Within HSE06 hybrid DFT, Y3PSb2 (space group I4/mmm) is found to have a density of states within about 0.2 eV of the Fermi energy of 0.077 states/eV per atom.
Within r2SCAN meta-GGA, a Sn dopant on a Cd site (Sn_Cd) in CsCl-type CdYb (1-in-16 replacement) is found to have a lattice parameter along the a axis of 3.745 angstrom, a mean distance between the dopant and its 8 nearest neighbours of 3.234 angstrom and a ΔV_atom/V_atom of 0.144 %.
Within PBEsol+D3, ordered Mg0.5Hg0.5Se (space group Pmn21) (remark: doubtful: it includes the strain energy of another functional's geometry) is found to have an E_form of -0.68 eV/atom.
The (11-20) surface of Sc4Pd2NiZn (space group R-3m) (11.5 Å film) was studied in r2SCAN meta-GGA, where its average nearest-neighbor distance equals 2.694 angstrom, its vertical distance between the film's topmost and bottommost nuclei equals 9.428 angstrom and its minimum distance between any two atoms equals 2.563 angstrom.
Within r2SCAN meta-GGA, Na5HCl4 (space group I4/mmm) is found to have a directionally averaged hole effective mass (harmonic mean) of 2.973 m₀.
Within HSE06 hybrid DFT, ordered Zn0.25Cd0.75Se (space group Amm2) is found to have a cell volume per atom of 28.9 Å³/atom.
A Ba dopant on a Sr site (Ba_Sr) (site 1 of 2) in pseudowollastonite-type strontium metasilicate (1-in-6 replacement) was studied in r2SCAN meta-GGA, where its lattice parameter along the a axis equals 12.54 angstrom, its lattice constant b equals 7.159 angstrom, its cell length c equals 10.96 angstrom, its mean distance between the dopant and its 8 nearest neighbours equals 2.754 angstrom and its ΔV_atom/V_atom equals 2.309 %.
AgPdY2 (space group Fm-3m) was studied in PET-OMAD-S (machine-learned potential), where its VRH shear modulus G equals 29.70 GPa, its Hill Young's modulus EH equals 79.63 GPa, its C11 equals 117.1 GPa, its C12 equals 66.24 GPa, its C44 equals 32.94 GPa and its Poisson's ratio (Hill) equals 0.341.
Within OFR2, a Fe dopant on a Ru site (Fe_Ru) in RuTaP (space group Pnma) (1-in-8 replacement) is found to have a density of states within about 0.4 eV of the Fermi energy of 0.358 states/eV per atom.
Within r2SCAN+D3(BJ), the neutral Rh vacancy (V_Rh) (site 2 of 4) in ordered Sr0.75Ca0.25Rh2 (space group Cm) (relative to the pure elements, supercell of 36 atoms) (remark: doubtful: it includes the strain energy of another functional's geometry) is found to have a defect formation enthalpy ΔHf of 1.25 eV.
Ge3O4 (space group Pbam) was studied in SG4, where its computed energy band gap equals 1.63 eV.
Within PBEsol+DMFT, a sheet of CoSeBr (space group Pmmn) (1 layer) is found to have a computed energy band gap of 0.00 eV.
Al3Co3Ta2 (space group P-4m2) was studied in DFT (PBEsol), where its net spin moment equals 0.16 μB/atom.
Ba4AsSe2Cl (space group P2/m) was studied in DFT (PBEsol), where its computed max. energy gap near EF equals 0.401 eV and its computed gap between the highest occupied and lowest unoccupied levels equals 0.401 eV.
A S dopant on an O site (S_O) (site 1 of 3) in WCaSr2O6 (space group P21/c) (1-in-24 replacement) was studied in HSE06 hybrid DFT, where its computed max. energy gap near EF equals 3.814 eV and its computed gap between the highest occupied and lowest unoccupied levels equals 3.814 eV. In the lab, undoped WCaSr2O6 (P21/c) shows an optical gap of 3.6 eV (at room temperature, from the onset of optical absorption).
A Pt dopant on an Ir site (Pt_Ir) in IrCr3 (space group Pm-3n) (1-in-8 replacement) was studied in rev-vdW-DF2, where its density of states within about 0.4 eV of the Fermi energy equals 1.399 states/eV per atom.
A neutral Mg antisite on the Y site (Mg_Y) in D019 YMg3 (supercell size: 24 atoms, chemical potential limit: Y-rich) was studied in DFT-LDA (remark: doubtful: it includes the strain energy of another functional's geometry), where its defect formation enthalpy ΔHf equals 0.89 eV.
Within DFT (PBEsol), the (11-20) surface of BaLa2Pt (space group R-3m) (4.2 Å film) is found to have a density of states within about 0.2 eV of the Fermi energy of 1.562 states/eV per atom.
A neutral Zn antisite on the Mg site (Zn_Mg) (4-fold site) in Zn4Mg2S5Te (space group P3) (relative to the pure elements, supercell of 36 atoms) was studied in r2SCAN+D3(BJ)-ATM (remark: doubtful: it includes the strain energy of another functional's geometry), where its defect formation enthalpy ΔHf equals 1.45 eV.
A neutral Ba vacancy (13-fold site) in Ba4BiTeO (space group Cmcm) (28-atom cell) was studied in r2SCAN meta-GGA, where its largest displacement of a host atom equals 0.211 angstrom.
Within r2SCAN+D4, the (010) surface of Sr2LuBiO6 (space group P21/c) (11.9 Å film) is found to have an electron affinity (EA) of 4.50 eV.
a TaMoVO6(100) slab (space group P-421m) (film thickness 4.8 Å) was studied in r2SCAN meta-GGA, where its electron affinity (EA) equals 4.72 eV.
A (100) thin film of Zn9Hf2Sc (slab thickness of about 8 Å, indexed in the ordered cell, Zn atoms nearest the surface replaced with Hg) was studied in r2SCAN meta-GGA, where its electron work function equals 4.31 eV.
Within r2SCAN+rVV10, a Nb dopant on a Ti site (Nb_Ti) in RhTi2 (space group I4/mmm) (10% Nb substitution) is found to have a density of states within about 0.4 eV of the Fermi energy of 0.553 states/eV per atom.
a rubidium aluminate(110) slab (space group I-42d) (film thickness 4.0 Å) was studied in r2SCAN+D3(BJ)-ATM, where its valence band maximum below the vacuum level equals 4.66 eV.
ullmannite-type IrSbSe was studied in DFT (PBEsol), where its E_form equals -0.47 eV/atom.
a Zn2IrGe(0001) slab (space group P63/mmc) (film thickness 16.4 Å) was studied in r2SCAN+rVV10 (remark: doubtful: it includes the strain energy of another functional's geometry), where its specific surface energy equals 1.41 J/m^2.
Within r2SCAN meta-GGA, Cu6Zn6In (space group C2/m) is found to have a lattice parameter along the a axis of 9.748 angstrom, a lattice constant b of 8.541 angstrom and a cell length c of 4.927 angstrom.
Within WC, a Hf dopant on an Ag site (Hf_Ag) in chalcopyrite silver aluminum disulfide (space group I-42d) (1-in-8 replacement) (remark: doubtful: it includes the strain energy of another functional's geometry) is found to have a substitution energy E_sub of 1.87 eV.
Ir3W (space group Pm-3m) was studied in HSEsol, where its density of states within about 0.2 eV of the Fermi energy equals 0.515 states/eV per atom and its average electron speed at the Fermi level equals 5.686 10⁵ m/s.
Within r2SCAN meta-GGA, AlAgSiS4 (space group I-4) is found to have a lattice parameter along the a axis of 5.719 angstrom and a cell length c of 9.432 angstrom.
A Ru dopant on a Fe site (Ru_Fe) (site 3 of 3) in Fe12Sc (space group I4/mmm) (1-in-24 replacement) was studied in DFT (PBEsol), where its substitution energy E_sub equals 0.18 eV.